PET-OMAD-S (machine-learned potential) run on tetragonal C5Si4Ti (No. 82) finished: formation energy per atom = -0.1 eV/atom
PBEsol run on tetragonal CdLa10Mg (No. 139) finished: formation energy per atom = -0.1 eV/atom
TPSS run on tetragonal InMgNi2 (No. 123) finished: formation energy per atom = -0.2 eV/atom
MACE-MPA-0 (machine-learned potential) run on CaAuRuSi2 (I-4m2) finished: formation energy per atom = -0.6 eV/atom
LDA run on defect chalcopyrite zinc aluminum telluride finished: formation energy per atom = -0.4 eV/atom
vdW-DF2 run on YCu2Sn (Fm-3m) finished: formation energy per atom = -0.3 eV/atom
PBEsol run on orthorhombic AlGaScZn2 (No. 44) finished: formation energy per atom = -0.3 eV/atom
HSE06 run on orthorhombic B2HfZr (No. 38) (remark: doubtful: it includes the strain energy of another functional's geometry) finished: formation energy per atom = -0.8 eV/atom
HSE06 run on orthorhombic K2Li4PSb (No. 25) finished: formation energy per atom = -0.6 eV/atom
vdW-DF-cx run on orthorhombic PtSbTe (No. 31) finished: formation energy per atom = -0.3 eV/atom
PBEsol run on hexagonal AsCaLi (No. 187) finished: formation energy per atom = -0.9 eV/atom
AM05 run on trigonal BaCaLi2Sb2 (No. 164) finished: formation energy per atom = -0.9 eV/atom
HSE06 run on triclinic As7Mn2P (No. 1) finished: formation energy per atom = 0.1 eV/atom
PET-OMat-S+D3(BJ) (machine-learned potential) run on tetragonal CaMg2NSb (No. 123) finished: formation energy per atom = -0.9 eV/atom
HSE06 run on tetragonal Hf2NiW (No. 123) finished: formation energy per atom = -0.1 eV/atom
r2SCAN run on trigonal NiO6RuSr (No. 149) finished: formation energy per atom = -1.5 eV/atom
HSE06 run on orthorhombic Al3Cu2PdSc2Zr (No. 38) (remark: doubtful: it relaxed to a cell whose proportions differ from the given one's by over 8%) finished: formation energy per atom = -0.6 eV/atom
TM run on rhombohedral CPbSiSn (No. 160) finished: formation energy per atom = 0.6 eV/atom
vdW-DF-C09 run on hexagonal InZr2 (No. 194) finished: formation energy per atom = -0.3 eV/atom
PBEsol run on cubic AgLiS (No. 216) finished: formation energy per atom = -0.5 eV/atom
mBEEF run on Sn2In2Te5 (P-3m1) (remark: doubtful: it includes the strain energy of another functional's geometry) finished: formation energy per atom = -0.3 eV/atom
SevenNet-l3i5 (machine-learned potential) run on rhombohedral BaCu2Ga (No. 166) finished: formation energy per atom = -0.2 eV/atom
PBEsol run on trigonal Br6KNaTe (No. 149) finished: formation energy per atom = -1.1 eV/atom
LDA run on orthorhombic Al2NbRu4Ti (No. 25) (remark: doubtful: it includes the strain energy of another functional's geometry) finished: formation energy per atom = -0.4 eV/atom
HSE06 run on CsCl-type titanium aluminide (remark: doubtful: it includes the strain energy of another functional's geometry) finished: formation energy per atom = -0.3 eV/atom [observed: TiAl (P4/mmm): formation enthalpy -72.81 kJ/mol, or -0.3773 eV/atom]
HSE06 run on TiNiCuAl (F-43m) finished: formation energy per atom = -0.5 eV/atom
HSE06 run on tetragonal CuHfZr (No. 107) (remark: doubtful: it includes the strain energy of another functional's geometry) finished: formation energy per atom = -0.1 eV/atom
PBEsol run on trigonal AgH6Rb2Rh (No. 164) finished: formation energy per atom = -0.3 eV/atom
rMS-RPBEl run on Li2NaZnF6 (Fm-3m) finished: formation energy per atom = -2.0 eV/atom
PBEsol run on Ba2Sc2P2C (I4/mmm) finished: formation energy per atom = -1.0 eV/atom
HSE06 run on triclinic F6PtSc (No. 2) finished: formation energy per atom = -2.6 eV/atom
SCAN run on cubic Ag5Ca (No. 216) (remark: doubtful: it includes the strain energy of another functional's geometry) finished: formation energy per atom = -0.2 eV/atom